Simulation summary

Task: estimate the HSE06 result for BaMgPF (P4/nmm).
Answer: theoretical lowest direct bandgap 2.487 eV

Q: What does r²SCAN give for tetragonal ordered CuIn0.5Ga0.5Te2 (I-42m)?
A: The theoretical lowest direct bandgap is 0.295 eV.
In the lab, CuIn0.5Ga0.5Te2 (alloy, I-42d) shows a band gap of 1.27 eV (film, optical absorption).

Task: estimate the SCC-DFTB+LJ (tight binding) result for triclinic C30H12O4 (P-1) (at 8 GPa).
Answer: theoretical lowest direct bandgap 1.481 eV
In experiments on C30H12O4 (P-1), the optical gap is 2.2 eV (film, UV-vis absorption onset).

Task: estimate the DD-RSH-CAM result for Ni3ZnO7 (R-3) (+1% biaxial strain in the (0001) plane).
Answer: theoretical lowest direct bandgap 2.972 eV

Task: estimate the r²SCAN result for monoclinic ordered PbMg0.5Cd0.5SnSe3 (C2) (-1% biaxial strain in the (010) plane).
Answer: theoretical lowest direct bandgap 0.553 eV

Task: estimate the mTASK result for C18H14O2Se2 (P-1).
Answer: theoretical lowest direct bandgap 1.351 eV

Q: What does HSE06+D3(BJ) give for orthorhombic CH2ClI (Pna21) (+1% biaxial strain in the (001) plane, other dimensions held)?
A: The theoretical lowest direct bandgap is 4.730 eV and the directionally averaged hole effective mass (harmonic mean) is 2.656 m_0.

Q: What does DD-r2SCANH give for tetragonal niobium pentafluoride (P4/n) (at 1.5 GPa)?
A: The theoretical lowest direct bandgap is 9.947 eV.

Task: estimate the PBE0 result for orthorhombic ordered Sn0.5Si0.5O2 (Cmmm).
Answer: theoretical lowest direct bandgap 4.478 eV

Task: estimate the LDA result for rhombohedral Cd1 Ge3 Se2 Te2 (R3m).
Answer: theoretical lowest direct bandgap 0.785 eV

Task: estimate the DD-RSH-CAM result for tetragonal Cd1 Ge1 O4 Rb2 (I-4).
Answer: theoretical lowest direct bandgap 5.836 eV

Task: estimate the HSE06+D3(BJ) result for monoclinic Al2 S1 Te2 (C2/m).
Answer: theoretical lowest direct bandgap 2.668 eV